Task: estimate the rigid-ion Morse (force field) result for ordered Ge0.25Si0.75O2 (C2, monoclinic).
Answer: volume per atom 14.5 Å³ per atom

Q: What does DFT-r2SCAN give for SnZrO3 (R3m) (+1% biaxial strain in the (0001) plane)?
A: The volume per atom is 14.8 Å³ per atom.

Q: What does PET-MAD-S 1.6 (machine-learned potential) give for Ag2CuSn (P3m1, trigonal) (at 10 GPa)?
A: The volume per atom is 16.4 Å³ per atom.

Task: estimate the DFT-r2SCAN result for ordered CdSe0.5Te0.5 (Ima2, orthorhombic).
Answer: volume per atom 32.0 Å³ per atom

Task: estimate the ADP (force field) result for hcp Cu (P63/mmc, hexagonal) (at 9 GPa).
Answer: volume per atom 11.1 Å³ per atom
In experiments on Cu (Fm-3m) at ambient pressure, the volume is 11.49 Å³/atom (180 K, diffraction).

Q: What does PET-OMAD-S (machine-learned potential) give for ordered InP0.25As0.75 (R3m, rhombohedral) (at 1 GPa)?
A: The volume per atom is 27.1 Å³ per atom.

Q: What does DFT-PBE give for AuAsP2Se7 (C2, monoclinic) (remark: doubtful: it relaxed to a cell whose proportions differ from the given one's by over 8%)?
A: The volume per atom is 31.1 Å³ per atom.

Task: estimate the GFN1-xTB (tight binding) result for ordered WS1.25Se0.75 (P3m1, trigonal) (-3% (0001) biaxial strain).
Answer: volume per atom 16.8 Å³ per atom

Task: estimate the PET-OMAD-S (machine-learned potential) result for SnF2 (Fm-3m, cubic).
Answer: volume per atom 16.3 Å³ per atom
Experiment gives SnF2 (P212121) a volume of 18.11 Å³/atom (diffraction).

Q: What does DFT-PBE give for MnZnOTe (P3m1, trigonal) (-2% (0001) biaxial strain)?
A: The volume per atom is 20.2 Å³ per atom.

Q: What does PBE+D3 give for GeSiC2 (R3m)?
A: The volume per atom is 11.8 Å³ per atom.

Task: estimate the MS2 result for NbMoRu2 (P4/mmm) (+1.5% biaxial strain in the (100) plane).
Answer: volume per atom 15.4 Å³ per atom

Task: estimate the revPBE result for VNbSe4 (Cmmm, orthorhombic) (remark: doubtful).
Answer: volume per atom 23.6 Å³ per atom

Task: estimate the EAM (force field) result for ordered W0.4Mo0.6 (C2/m, monoclinic) (+2% axial strain in the [001] direction).
Answer: volume per atom 15.9 Å³ per atom

Q: What does CHGNet 0.3.0 (machine-learned potential) give for MgCdZnO3 (P3m1, trigonal) (+1.5% axial strain in the [1-100] direction)?
A: The volume per atom is 11.2 Å³ per atom.

Task: estimate the GFN1-xTB (tight binding) result for rutile (TiO2) (+2% axial strain in the [001] direction).
Answer: volume per atom 9.3 Å³ per atom
Experiment gives unstrained TiO2 (P42/mnm) a volume of 10.41 Å³/atom (diffraction).

Q: What does DFT (LDA) give for zinc blende ZnSe?
A: The volume per atom is 21.8 Å³ per atom.
As measured, it has a volume of 22.76 Å³/atom (diffraction).

Task: estimate the DFT (LDA) result for CdSiAs2 (P3m1, trigonal).
Answer: volume per atom 23.5 Å³ per atom

Task: estimate the DFT-r2SCAN result for YSc2N3 (P-3m1, trigonal).
Answer: volume per atom 12.5 Å³ per atom

Task: estimate the PET-OMAD-S (machine-learned potential) result for HgAlO2 (R-3m).
Answer: volume per atom 11.4 Å³ per atom

Q: What does DFT-r2SCAN give for ZnCu2 (I4/mmm, tetragonal) (+2% (001) biaxial strain)?
A: The volume per atom is 12.2 Å³ per atom.

Task: estimate the PET-OMat-S (machine-learned potential) result for Ti4N4SO (Cm, monoclinic).
Answer: volume per atom 17.0 Å³ per atom

Q: What does PET-MAD-S 1.6 (machine-learned potential) give for fcc Ir (Fm-3m)?
A: The volume per atom is 14.3 Å³ per atom.
Measurements on it find a volume of 14.15 Å³/atom (diffraction).

Task: estimate the DFT-PBEsol result for wurtz-stannite Cu2ZnSiS4 (-2.4% (001) biaxial strain).
Answer: volume per atom 17.1 Å³ per atom
In experiments on unstrained Cu2ZnSiS4 (Pmn21), the volume is 18.26 Å³/atom (296 K, diffraction).